{"compound": "C2CoNi4RhZn2", "space_group": "I4/mmm", "method": "r2SCAN", "volume [Å³ per atom]": 10.8}
{"compound": "CNTi3V", "space_group": "Amm2", "method": "PBEsol", "volume [Å³ per atom]": 11.9}
{"compound": "ZrSi2-type Ge2Hf", "method": "PBEsol", "volume [Å³ per atom]": 17.5, "experimental value": "volume 18.03 Å³/atom (diffraction)"}
{"compound": "GaY", "space_group": "Cmcm", "method": "PBEsol", "volume [Å³ per atom]": 23.2, "experimental value": "volume 23.79 Å³/atom (diffraction)"}
{"compound": "CdCu2GeTe4", "space_group": "I-4", "system": "biaxial ε∥ = -1.5%, (001) plane", "method": "SevenNet-l3i5 (machine-learned potential)", "volume [Å³ per atom]": 29.3}
{"compound": "Ga10La2Ni", "space_group": "I4/mmm", "system": "biaxial ε∥ = +1%, (100) plane", "method": "r2SCAN", "volume [Å³ per atom]": 19.0}
{"compound": "C16H11BrO", "space_group": "P1", "method": "r2SCAN+rVV10", "volume [Å³ per atom]": 10.1}
{"compound": "CdCu2S4Si", "space_group": "Pmn21", "system": "biaxial ε∥ = +0.75%, (010) plane", "method": "SevenNet-l3i5 (machine-learned potential)", "volume [Å³ per atom]": 19.7, "experimental value": "unstrained CdCu2S4Si (Pmn21): volume 19.24 Å³/atom (diffraction)"}
{"compound": "O2Y2Zr", "space_group": "I4/mmm", "method": "HSE06", "volume [Å³ per atom]": 22.2}
{"compound": "Zn2SSe", "space_group": "Cm", "system": "Cm order with 61% unlike pairs", "method": "PET-OMat-S (machine-learned potential)", "volume [Å³ per atom]": 21.9}
{"compound": "Ni3In2Bi", "space_group": "P6/mmm", "system": "+2.25% biaxial strain in the (0001) plane", "method": "r2SCAN", "volume [Å³ per atom]": 18.2}
{"compound": "BeCu3S4", "space_group": "P-43m", "method": "N12", "volume [Å³ per atom]": 16.1}
{"compound": "LaCoGe3", "space_group": "I4mm", "system": "+2% biaxial strain in the (001) plane", "method": "r2SCAN", "volume [Å³ per atom]": 19.0, "experimental value": "unstrained LaCoGe3 (I4mm): volume 18.67 Å³/atom (diffraction)"}
{"compound": "Ta6W5Al", "space_group": "Immm", "method": "MACE-MPA-0 (machine-learned potential)", "volume [Å³ per atom]": 16.9}
{"compound": "F5Fr2Pd", "space_group": "P4/mmm", "system": "biaxial ε∥ = -0.5%, (001) plane", "method": "r2SCAN", "volume [Å³ per atom]": 23.0}
{"compound": "Ni3Pd3Sn2", "space_group": "P21/m", "method": "SG4", "volume [Å³ per atom]": 14.2}
{"compound": "In5Sn3", "space_group": "P4/mmm", "method": "PET-OMAD-S (machine-learned potential)", "remark": "doubtful: it relaxed to a cell whose proportions differ from the given one's by over 8%", "volume [Å³ per atom]": 25.9}
{"compound": "Cd2PbSTe2", "space_group": "Imm2", "system": "biaxial ε∥ = +1.5%, (001) plane", "method": "r2SCAN", "volume [Å³ per atom]": 35.5}
{"compound": "HfSn4S4Se6", "space_group": "P3m1", "system": "-1% biaxial strain in the (0001) plane", "method": "rev-vdW-DF2", "volume [Å³ per atom]": 24.5}
{"compound": "C6H22Br4N2Sn", "space_group": "P-1", "method": "rVV10", "volume [Å³ per atom]": 11.5}
{"compound": "Se4Te3", "space_group": "C2/m", "system": "at 4.5 GPa", "method": "LDA", "remark": "doubtful: it relaxed to a cell whose proportions differ from the given one's by over 8%", "volume [Å³ per atom]": 25.1}
{"compound": "Ba2MgS3", "space_group": "P-3m1", "method": "HSE06", "volume [Å³ per atom]": 27.1}
{"compound": "CaCuO2", "space_group": "Cmmm", "system": "at 8 GPa", "method": "r2SCAN", "volume [Å³ per atom]": 11.0}
{"compound": "Ga2Ir3Nb", "space_group": "P4/mmm", "system": "at 5 GPa", "method": "PBEsol", "volume [Å³ per atom]": 14.1}